DFT results

Formula	Space group	System	lab value	Functional	Volume per atom [Å3/atom]
HfW	#123	-	-	GGA-PBE	19
HfSSe	P3m1	+1% biaxial strain in the (0001) plane	-	PET-OMAD-S+D3(BJ) (machine-learned potential)	22
AlC2Ta3 MAX phase	-	ε_[1-100] = -2%, uniaxial	unstrained AlC2Ta3 (P63/mmc): volume = 13.18 Å³/atom (293 K, diffraction)	GGA-PBE	13
TiTa	Cmmm	-1.6% uniaxial strain along [100]	-	GGA-PBEsol	17
As2Be2Ca	#164	-	-	LDA	17
F2Mg	#164	-	F2Mg (P42/mnm): volume = 10.73 Å³/atom (diffraction)	PBEsol+D3	11
PbSi2Ge3	P3m1	+0.75% biaxial strain in the (0001) plane	-	MACE-MPA-0 (machine-learned potential)	25
Mg2Sb2Sr	#164	-	volume = 29.96 Å³/atom (diffraction)	MACE-MPA-0 (machine-learned potential)	31